Calculated properties

CaPtC₂N₂ (C2/m) by PBEsol → volume per atom 16.8 Å³ per atom
InZrCu₂ (Fm3̄m) by r2SCAN → volume per atom 16.3 Å³ per atom; vs experiment: volume 16.15 Å³/atom (diffraction)
tetragonal Pb₂CsBr₅ by r2SCAN+rVV10 → volume per atom 33.5 Å³ per atom
Mn3Ni3GeAs2 (P3m1) by r2SCAN → volume per atom 14.6 Å³ per atom
PbPd₈Rh (P4/m) by PBE → volume per atom 15.9 Å³ per atom
Ga₄CuMn (P4₂/mmc) by r2SCAN → volume per atom 15.6 Å³ per atom
V₂MnO₆ (C2) by r2SCAN → volume per atom 22.9 Å³ per atom; vs experiment: V2MnO6 (C2/m): volume 11.39 Å³/atom (diffraction)
Lu2PbTe (R-3m), no spin by r2SCAN → volume per atom 28.9 Å³ per atom
Al6C3N2 (R-3m) by PBE → volume per atom 11.4 Å³ per atom; vs experiment: volume 11.08 Å³/atom (diffraction)
PtOsNp (Cm) by PBE → volume per atom 18.4 Å³ per atom
SrW2P2 (I4/mmm) by r2SCAN → volume per atom 19.8 Å³ per atom
1T-GeI₂, spin polarisation off by r2SCAN+D4 → volume per atom 36.2 Å³ per atom; vs experiment: GeI2 (P-6m2): volume 32.94 Å³/atom (diffraction)
Ga₅Nb (I4/mmm) by PBE → volume per atom 17.2 Å³ per atom
V₄TaTi (F4̄3m) by PBE → volume per atom 15.0 Å³ per atom
Ta5Nb6Re3Os4 (Cmmm) by r2SCAN → volume per atom 16.4 Å³ per atom
PrSeS (P2₁/c) by PBEsol → volume per atom 23.3 Å³ per atom